ZnPt2MgBa (I-4m2, No. 119) by DFT-LDA => volume 20.5 Å3/atom
ZnMgO2 (Pmn21, No. 31) by optPBE-vdW => volume 12.8 Å3/atom
Hf2ZrN2 (R-3m) by OFR2 => volume 13.9 Å3/atom
NaHS (P21/m, No. 11) by PET-MAD-S 1.6+D3(BJ) (machine-learned potential) => volume 16.4 Å3/atom
RhIrHfSc (F-43m, No. 216) by rSCAN => volume 17.0 Å3/atom
Pb4HgS5 (R-3m) by revPBE0 => volume 25.8 Å3/atom
Pb5Se4Te (R-3m, No. 166), +2% biaxial strain in the (0001) plane by r²SCAN => volume 31.1 Å3/atom
Hg2Cd2S3Te (Pc, No. 7) by GGA-PBEsol => volume 27.1 Å3/atom
In2Ti2N (R-3m, No. 166) by PET-MAD-S 1.6 (machine-learned potential) => volume 16.4 Å3/atom
PtCs2S2 (Immm, No. 71) by HSE => volume 29.3 Å3/atom
Al2TiNi (P3m1, No. 156) by OFR2 => volume 14.4 Å3/atom
Pb2Na2S3 (C2/m, No. 12), +1.5% uniaxial strain along [001] by r2SCAN+rVV10+SOC => volume 28.1 Å3/atom
1T-TaSe2, +0.8% uniaxial strain along [11-20] by rVV10 => volume 22.9 Å3/atom; vs experimental value: unstrained TaSe2 (P63/mmc): volume = 21.58 Å³/atom (diffraction)
Zn7Pd (Fm-3m, No. 225) by PET-OMAD-S (machine-learned potential) => volume 13.7 Å3/atom
Ga3Al2N4P (Imm2, No. 44) by r²SCAN => volume 12.5 Å3/atom
W6NbTa (P4/mmm, No. 123) by PET-OMat-S (machine-learned potential) => volume 16.6 Å3/atom
Zr2SSeTe2 (Imm2, No. 44) by GGA-PBEsol => volume 27.9 Å3/atom
SnIn2TeO8 (Cmmm, No. 65), at 4 GPa by MACE-MPA-0+D3(BJ) (machine-learned potential) => volume 12.4 Å3/atom
CoZr2Si2 (C2/m, No. 12), +0.8% uniaxial strain along [010] by PET-MAD-S 1.6 (machine-learned potential) => volume 16.0 Å3/atom
PbCO2Cl (C2/m, No. 12), -2% biaxial strain in the (010) plane by GGA-PBEsol => volume 15.7 Å3/atom
HgPtTi (P4/nmm, No. 129) by r2SCAN+SOC => volume 17.6 Å3/atom
CdAlPS (R3m) by MACE-MPA-0+D3(BJ) (machine-learned potential) => volume 22.4 Å3/atom
NiRuMo2 (Pmm2, No. 25) by OFR2 => volume 13.7 Å3/atom
WNi2 (Immm), -2% biaxial strain in the (001) plane by r²SCAN => volume 11.8 Å3/atom